compound, space group, functional, remark, result, measured
orthorhombic AgHfS4Sc, Imma, r²SCAN, -, band gap pressure coefficient -37.5 meV/GPa; theoretical slope of Eg versus the natural logarithm of volume 2.87 eV; theoretical rate of change of the minimum vertical gap with the natural logarithm of volume 2.87 eV; bulk modulus 76.5 GPa, -
monoclinic BaCo2O8P2, P2_1/c, r2SCAN+U, -, band gap pressure coefficient -41.1 meV/GPa; theoretical slope of Eg versus the natural logarithm of volume 2.54 eV; theoretical rate of change of the minimum vertical gap with the natural logarithm of volume 2.34 eV; log-log slope of magnetic moment versus volume 0.01; bulk modulus 61.8 GPa, -
tetragonal Cu2LaO2Se2Y, P4mm, r²SCAN, -, band gap pressure coefficient 51.7 meV/GPa; theoretical slope of Eg versus the natural logarithm of volume -4.35 eV; theoretical rate of change of the minimum vertical gap with the natural logarithm of volume -4.35 eV; bulk modulus 84.0 GPa, -
vimsite (calcium metaborate dihydrate), -, r²SCAN, -, band gap pressure coefficient 88.7 meV/GPa; theoretical slope of Eg versus the natural logarithm of volume -6.55 eV; theoretical rate of change of the minimum vertical gap with the natural logarithm of volume -5.84 eV; bulk modulus 73.8 GPa, -
triclinic CrNiO12V4, P1, r2SCAN+U, -, band gap pressure coefficient -0.2 meV/GPa; theoretical slope of Eg versus the natural logarithm of volume 0.01 eV; theoretical rate of change of the minimum vertical gap with the natural logarithm of volume -0.08 eV; log-log slope of magnetic moment versus volume 0.15; bulk modulus 76.4 GPa, -
Sr2ZnS3, Pnma, r²SCAN, -, band gap pressure coefficient -35.5 meV/GPa; theoretical slope of Eg versus the natural logarithm of volume 1.86 eV; theoretical rate of change of the minimum vertical gap with the natural logarithm of volume 1.86 eV; bulk modulus 52.3 GPa, -
BiScMoO6, P-31c, r²SCAN, -, band gap pressure coefficient -39.8 meV/GPa; theoretical slope of Eg versus the natural logarithm of volume 5.25 eV; theoretical rate of change of the minimum vertical gap with the natural logarithm of volume 4.59 eV; bulk modulus 132 GPa, -
tetragonal AgDyTe2, P-42_1m, r2SCAN+rVV10, 4f levels left out, band gap pressure coefficient -27.2 meV/GPa; theoretical slope of Eg versus the natural logarithm of volume 1.31 eV; theoretical rate of change of the minimum vertical gap with the natural logarithm of volume 1.07 eV; bulk modulus 48.1 GPa, -
triclinic F8OW2, P1, r2SCAN+U+rVV10, -, band gap pressure coefficient -45.7 meV/GPa; theoretical slope of Eg versus the natural logarithm of volume 0.97 eV; theoretical rate of change of the minimum vertical gap with the natural logarithm of volume 0.69 eV; log-log slope of magnetic moment versus volume 0.06; bulk modulus 21.3 GPa, -
tetragonal GeN4SnZn2, I-4, r²SCAN, -, band gap pressure coefficient 24.4 meV/GPa; theoretical slope of Eg versus the natural logarithm of volume -4.09 eV; theoretical rate of change of the minimum vertical gap with the natural logarithm of volume -4.09 eV; bulk modulus 168 GPa, -
Ba5Er8Zn4O21, I4/m, r²SCAN, 4f levels left out, band gap pressure coefficient 0.2 meV/GPa; theoretical slope of Eg versus the natural logarithm of volume -0.03 eV; theoretical rate of change of the minimum vertical gap with the natural logarithm of volume -0.17 eV; bulk modulus 137 GPa, -
Ca4ZrTi3Ge4O20, P-1, r²SCAN, -, band gap pressure coefficient 21.5 meV/GPa; theoretical slope of Eg versus the natural logarithm of volume -2.33 eV; bulk modulus 108 GPa, -
YCrF6, Fm-3m, r2SCAN+U, -, band gap pressure coefficient 26.2 meV/GPa; theoretical slope of Eg versus the natural logarithm of volume -2.51 eV; theoretical rate of change of the minimum vertical gap with the natural logarithm of volume -2.64 eV; log-log slope of magnetic moment versus volume 0.06; bulk modulus 95.8 GPa, -
hexagonal Ag2AsPSr2, P-6m2, r²SCAN, -, band gap pressure coefficient 64.4 meV/GPa; theoretical slope of Eg versus the natural logarithm of volume -3.56 eV; theoretical rate of change of the minimum vertical gap with the natural logarithm of volume -3.56 eV; bulk modulus 55.3 GPa, -
rhombohedral Ca3MnO6Zn, R-3c, r2SCAN+U, -, band gap pressure coefficient 15.9 meV/GPa; theoretical slope of Eg versus the natural logarithm of volume -2.15 eV; theoretical rate of change of the minimum vertical gap with the natural logarithm of volume -2.49 eV; log-log slope of magnetic moment versus volume 0.29; bulk modulus 135 GPa, -
cubic C6Cs2N6RuZn, Fm-3m, r²SCAN, -, band gap pressure coefficient 17.3 meV/GPa; theoretical slope of Eg versus the natural logarithm of volume -1.07 eV; theoretical rate of change of the minimum vertical gap with the natural logarithm of volume -1.21 eV; bulk modulus 61.6 GPa, -
orthorhombic As2Ca2Hg, Cmc2_1, r2SCAN+rVV10, -, band gap pressure coefficient 35.6 meV/GPa; theoretical slope of Eg versus the natural logarithm of volume -1.56 eV; theoretical rate of change of the minimum vertical gap with the natural logarithm of volume -1.56 eV; bulk modulus 43.8 GPa, -
K2BeTe2, Ibam, r2SCAN+rVV10, -, band gap pressure coefficient 21.0 meV/GPa; theoretical slope of Eg versus the natural logarithm of volume -0.47 eV; theoretical rate of change of the minimum vertical gap with the natural logarithm of volume -0.43 eV; bulk modulus 22.3 GPa, -
Mn2V2O7, P21/c, r2SCAN+U, -, band gap pressure coefficient -32.9 meV/GPa; theoretical slope of Eg versus the natural logarithm of volume 2.68 eV; theoretical rate of change of the minimum vertical gap with the natural logarithm of volume 2.77 eV; log-log slope of magnetic moment versus volume 0.06; bulk modulus 81.5 GPa, -
NaAgHfCl6, P-31c, r2SCAN+rVV10, -, band gap pressure coefficient -33.9 meV/GPa; theoretical slope of Eg versus the natural logarithm of volume 0.82 eV; theoretical rate of change of the minimum vertical gap with the natural logarithm of volume 0.91 eV; bulk modulus 24.3 GPa, -
hexagonal Al4B6Ba3FK3Li2O20, P-62c, r²SCAN, -, band gap pressure coefficient 48.2 meV/GPa; theoretical slope of Eg versus the natural logarithm of volume -3.64 eV; bulk modulus 75.6 GPa, -
monoclinic C8H12Br4, P2_1/c, r2SCAN+rVV10, -, band gap pressure coefficient -48.6 meV/GPa; theoretical slope of Eg versus the natural logarithm of volume 0.59 eV; theoretical rate of change of the minimum vertical gap with the natural logarithm of volume 1.55 eV; bulk modulus 12.1 GPa, -
V2O3F2, P-1, r2SCAN+U, -, band gap pressure coefficient -60.6 meV/GPa; theoretical slope of Eg versus the natural logarithm of volume 3.88 eV; theoretical rate of change of the minimum vertical gap with the natural logarithm of volume 3.38 eV; log-log slope of magnetic moment versus volume -0.07; bulk modulus 64.0 GPa, -
monoclinic MgPS2Se, C2/m, r2SCAN+rVV10, -, band gap pressure coefficient -50.8 meV/GPa; theoretical slope of Eg versus the natural logarithm of volume 1.15 eV; theoretical rate of change of the minimum vertical gap with the natural logarithm of volume 1.07 eV; bulk modulus 22.6 GPa, -
Na4SiSe4, Pnma, r2SCAN+rVV10, -, band gap pressure coefficient 80.1 meV/GPa; theoretical slope of Eg versus the natural logarithm of volume -1.78 eV; theoretical rate of change of the minimum vertical gap with the natural logarithm of volume -1.78 eV; bulk modulus 22.2 GPa, -
monoclinic AgMnO2, C2/m, r2SCAN+U, -, band gap pressure coefficient -21.4 meV/GPa; theoretical slope of Eg versus the natural logarithm of volume 2.33 eV; theoretical rate of change of the minimum vertical gap with the natural logarithm of volume 2.44 eV; log-log slope of magnetic moment versus volume 0.21; bulk modulus 109 GPa, -
monoclinic S3Tl2Zr, P2_1/m, r2SCAN+rVV10, -, band gap pressure coefficient -110 meV/GPa; theoretical slope of Eg versus the natural logarithm of volume 4.06 eV; theoretical rate of change of the minimum vertical gap with the natural logarithm of volume 4.18 eV; bulk modulus 37.0 GPa, -
SrMg2NiF8, Cmmm, r2SCAN+U, -, band gap pressure coefficient 20.7 meV/GPa; theoretical slope of Eg versus the natural logarithm of volume -1.92 eV; theoretical rate of change of the minimum vertical gap with the natural logarithm of volume -1.92 eV; log-log slope of magnetic moment versus volume -0.02; bulk modulus 92.5 GPa, -
BaCu2F6, P21/m, r²SCAN, -, band gap pressure coefficient -4.2 meV/GPa; theoretical slope of Eg versus the natural logarithm of volume 0.21 eV; theoretical rate of change of the minimum vertical gap with the natural logarithm of volume 0.21 eV; log-log slope of magnetic moment versus volume -0.01; bulk modulus 49.5 GPa, -
cubic F8MgMn3, Pm-3m, r2SCAN+U, -, band gap pressure coefficient 8.9 meV/GPa; theoretical slope of Eg versus the natural logarithm of volume -1.04 eV; theoretical rate of change of the minimum vertical gap with the natural logarithm of volume -1.05 eV; log-log slope of magnetic moment versus volume 0.04; bulk modulus 116 GPa, -
orthorhombic SrZrO3 (strontium zirconate), Imma, r²SCAN, -, band gap pressure coefficient 18.2 meV/GPa; theoretical slope of Eg versus the natural logarithm of volume -2.92 eV; bulk modulus 160 GPa, "SrZrO3 (Pnma): bulk modulus 157 GPa (powder, quoted from McKnight et al. and Knight and Bull)"
orthorhombic Ba3I2Si, Fddd, r2SCAN+rVV10, -, band gap pressure coefficient -86.0 meV/GPa; theoretical slope of Eg versus the natural logarithm of volume 1.92 eV; theoretical rate of change of the minimum vertical gap with the natural logarithm of volume 1.79 eV; bulk modulus 22.3 GPa, -